As measured, Mg0.75Cd0.25 (P63/mmc) has a = 6.26, c = 5.07 Å (D0_19, phase below 160 °C). We ran PBEsol on Ni3Sn-type Mg0.75Cd0.25 and found that its a-axis lattice constant is 6.274 Å and its lattice constant c is 4.962 Å.
Experiment gives TiPtSn (F-43m) a = 6.16 Å (diffraction). When half-Heusler TiPtSn (space group F-43m) is calculated with SCAN, the a-axis lattice constant is 6.149 Å.
Measurements on LiBaB9O15 (R-3c) find a = 10.982, c = 17.067 Å (diffraction). We ran LDA on LiBaB9O15 (space group R-3c) and found that its a-axis lattice constant is 10.811 Å and its lattice constant c is 17.010 Å.
Measurements on CuFe2S3 (Pnma) find a = 6.226, b = 11.102, c = 6.455 Å (diffraction, on the paper's own axes). We ran r2SCAN on orthorhombic CuFe2S3 and found that its a-axis lattice constant is 6.222 Å, its unit cell dimension b is 11.020 Å and its lattice constant c is 6.422 Å.
Experimentally, Sr5Nb4O15 (P-3c1) has a = 5.666, c = 22.968 Å (293 K, diffraction). We ran BLYP on Sr5Nb4O15 (space group P-3c1) and found that its a-axis lattice constant is 5.762 Å and its lattice constant c is 23.537 Å.
When Pb5(PO4)3Cl (P63/m) is measured, a = 9.993 Å (apatite). When Pb5(PO4)3Cl (space group P63/m) is calculated with r2SCAN+D4, the a-axis lattice constant is 10.026 Å and the lattice constant c is 7.317 Å.
As measured, BeTe (F-43m) has a = 5.627 Å (zincblende). When B3 BeTe is calculated with r2SCAN-L, the a-axis lattice constant is 5.656 Å.
When Cs2ZnGe3S8 (space group P2_1/c) is calculated with r2SCAN+rVV10 (remark: it relaxed far from the starting structure), the a-axis lattice constant is 7.254 Å, the unit cell dimension b is 16.974 Å, the lattice constant c is 15.147 Å and the lattice parameter β is 125.58 °.
In the lab, CuV2S4 (Fd-3m) shows a = 9.824 Å (spinel). When CuV2S4 (space group Fd-3m) is calculated with vdW-DF-cx, the a-axis lattice constant is 9.718 Å.
Experimentally, Ba2BiInS5 (Cmc21) has a = 4.253, b = 18.252, c = 12.685 Å (293 K, diffraction, on the paper's own axes). When Ba2BiInS5 (space group Cmc2_1) is calculated with B3LYP, the a-axis lattice constant is 4.231 Å, the unit cell dimension b is 18.895 Å and the lattice constant c is 13.186 Å.
In the lab, CaMgSi (Pnma) shows a = 7.475, b = 4.427, c = 8.315 Å (296 K, diffraction, on the paper's own axes). We ran BEEF-vdW on CaMgSi (space group Pnma) and found that its a-axis lattice constant is 7.472 Å, its unit cell dimension b is 4.436 Å and its lattice constant c is 8.318 Å.
As measured, CsBi3Se5 (Pnma) has a = 22.74, b = 4.171, c = 12.472 Å (293 K, diffraction, on the paper's own axes). We ran vdW-DF-cx on CsBi3Se5 (space group Pnma) and found that its a-axis lattice constant is 22.517 Å, its unit cell dimension b is 4.140 Å and its lattice constant c is 12.388 Å.
When NaV2O4 (space group C2/c) is calculated with r2SCAN+U, the a-axis lattice constant is 11.641 Å, the unit cell dimension b is 5.992 Å, the lattice constant c is 4.936 Å and the lattice parameter β is 104.92 °.
When NaCaB5O6(OH)6·5H2O (space group P-1) is calculated with revPBE, the a-axis lattice constant is 6.916 Å, the unit cell dimension b is 9.378 Å, the lattice constant c is 13.282 Å, the unit-cell parameter α is 104.00 °, the lattice parameter β is 90.12 ° and the γ is 113.17 °.
In the lab, WCl6 (R-3) shows a = 6.1, c = 16.71 Å (α). We ran rev-vdW-DF2 on α-WCl6 and found that its a-axis lattice constant is 6.073 Å and its lattice constant c is 16.668 Å.
In experiments on LaFe4Sb12 (Im-3), a = 9.139 Å. We ran B3LYP on filled skutterudite LaFe4Sb12 and found that its a-axis lattice constant is 9.440 Å.